Task: estimate the HSE06@PBE result for GaAlO3 in R3c.
Answer: calculated smallest direct gap 6.074 eV
Experiment gives GaAlO3 (alloy, R-3c) a band gap of 6.45 eV (film, XPS energy-loss onset).

Task: estimate the revPBE+D3(BJ) result for ordered InGa0.5Al0.5S3 in P-6m2 (external pressure of 3 GPa).
Answer: calculated smallest direct gap 0.604 eV

Task: estimate the HSE06@PBE result for a sheet of ordered InSe0.5S0.5.
Answer: calculated smallest direct gap 2.813 eV

Task: estimate the HSE06@PBE result for BaPbHf2O6 in I4mm.
Answer: calculated smallest direct gap 5.221 eV

Task: estimate the PBE0@PBE result for a sheet of molybdenum ditelluride (ε = +4.8% along the shortest lattice translation, zero transverse strain).
Answer: calculated smallest direct gap 2.171 eV

Q: What does revPBE+D3(BJ) give for CdZn3Se4 in Pmm2?
A: The calculated smallest direct gap is 0.998 eV.
In the lab, CdZn3Se4 (alloy, F-43m) shows a band gap of 2.46 eV (film, 15 K, photoluminescence).

Task: estimate the GW (G₀W₀@PBE) result for wurtzite aluminum phosphide in P63mc.
Answer: calculated smallest direct gap 3.257 eV
Experiment gives AlP (zincblende, F-43m) a smallest direct gap of 3.62 eV (298 K).

Q: What does LDA+U give for TiSiS4 in P2?
A: The calculated smallest direct gap is 1.034 eV.

Q: What does HSE06@PBE give for RbLaS2 in R-3m (+0.8% [0001] uniaxial strain)?
A: The calculated smallest direct gap is 3.809 eV.

Task: estimate the PBE0@PBE result for 14H-SiC in P3m1 (+2% biaxial strain in the (0001) plane).
Answer: calculated smallest direct gap 4.580 eV
As measured, unstrained SiC (3C, F-43m) has a smallest direct gap of 5.8 eV (X5v-X1c critical point transition, assigned with band calculation, reflectivity).

Task: estimate the WC result for KYHf2O6 in Amm2.
Answer: calculated smallest direct gap 4.333 eV

Q: What does PBE0@PBE give for silica in P6422 (+4.5% strain along [1-100], no Poisson relaxation)?
A: The calculated smallest direct gap is 8.298 eV.
Experimentally, unstrained SiO2 (P42/mnm) has an optical gap of 8.75 eV (single crystal, 290 K, optical absorption threshold).

Q: What does r2SCAN give for ordered Mg0.75Cd0.25S in P-6m2 (cell parameters taken from Mg3ZnS4)?
A: The calculated smallest direct gap is 2.700 eV.

Q: What does PBE0@PBE give for NaRhO2 in Fd-3m?
A: The calculated smallest direct gap is 3.858 eV.
When NaRhO2 (R-3m) is measured, the band gap is 1.8 eV (298 K, UV-vis diffuse reflectance).

Q: What does HSE06@PBE give for ordered Mg0.5Zn0.5GeO3 in R3 ((0001) in-plane biaxial strain of +3%)?
A: The calculated smallest direct gap is 4.269 eV.

Task: estimate the HSE06@PBE result for ordered In0.5Al0.5N in Cm.
Answer: calculated smallest direct gap 2.296 eV
Measurements on In0.5Al0.5N (alloy, wurtzite, P63mc) find an optical gap of 2.56 eV (film, sputtered on sapphire, degenerate n-type 10^20-10^21 cm-3, Burstein-Moss shifted).

Q: What does GW (G₀W₀@PBE) give for NaNO2 in Imm2?
A: The calculated smallest direct gap is 6.807 eV.
Experiment gives it an optical gap of 3.22 eV (77 K, optical absorption onset).

Task: estimate the HSEsol result for YIn2N3 in C2/c.
Answer: calculated smallest direct gap 1.986 eV

Q: What does WC give for ordered Ga1.5Al0.5O3 in R3?
A: The calculated smallest direct gap is 3.470 eV.
Measurements on Ga1.5Al0.5O3 (alloy, monoclinic beta, C2/m) find a band gap of 5.15 eV (film, XPS energy loss onset).

Task: estimate the PBE result for TiSi2O6 in C222.
Answer: calculated smallest direct gap 4.130 eV

Q: What does rev-vdW-DF2 give for Bi2OTe2 in P4/nmm (on the lattice of Bi2OSe2)?
A: The calculated smallest direct gap is 0.671 eV.

Task: estimate the HSE06 result for zinc blende cadmium selenide (cell parameters taken from CdS).
Answer: calculated smallest direct gap 1.431 eV
When unstrained CdSe (sphalerite, F-43m) is measured, the band gap is 1.7 eV (300 K, direct).

Q: What does PBE give for ordered Hf0.25Zr0.75O2 in P-42m?
A: The calculated smallest direct gap is 4.257 eV.

Task: estimate the HSE06@PBE result for orthorhombic magnesium germanium nitride in Pna21.
Answer: calculated smallest direct gap 4.127 eV
As measured, MgGeN2 (Pna21) has a band gap of 4.28 eV (film, optical transmittance).